Simulation summary

NiCrF6 (R-3)
functional: r²SCAN+U
atomic volume: 11.7 A^3/atom

CaMgAsH (P3m1)
functional: PBE
heat of formation: -0.71 eV per atom

TiVSb (P4/nmm)
functional: r2SCAN
atomic volume: 17.8 A^3/atom

MgAl2S4 (R-3m)
functional: r2SCAN
volumetric mass density: 2.32 g/cm³
E_coh per atom: 4.33 eV per atom

SrZrN2 (R-3m)
functional: rev-vdW-DF2
magnetic moment per atom: 0.00 Bohr magnetons per atom

CsTlBr3 (Fm-3m)
functional: r2SCAN
volumetric mass density: 4.80 g/cm³
energy above the lowest-energy combination of other phases: 9 meV per atom
E_coh per atom: 2.65 eV per atom

Rh2TiSn (I4/mmm)
functional: r2SCAN
magnetic moment per atom: 0.00 Bohr magnetons per atom

TaPd2 (Immm)
functional: PBE
atomic volume: 15.9 A^3/atom
observed: volume = 15.36 Å³/atom (diffraction)

Suzuki-type Na6MnCl8
functional: PBE
computed minimum direct energy gap: 2.56 eV

Ba5Sb2O9Cl2 (R-3m)
functional: r2SCAN
volumetric mass density: 5.07 g/cm³
energy above the lowest-energy combination of other phases: 41 meV per atom
E_coh per atom: 4.96 eV per atom

MoO3 (Pm), gap: HSE06, wavelength: 589, thickness: 500
functional: r²SCAN+rVV10 with independent particles and HSE06's gap, at 589 nm
index of refraction at λ = 589 nm (if hν is below the direct bandgap): 2.42
double refraction at 589 nm (if that is longer than the direct-gap wavelength): 0.118

Ca2CdAs2 (Cmc21)
functional: r²SCAN with spin-orbit coupling
bandgap computed using r2SCAN with SOC: 1.28 eV
observed: band gap = 1.0 eV (UV/vis absorption)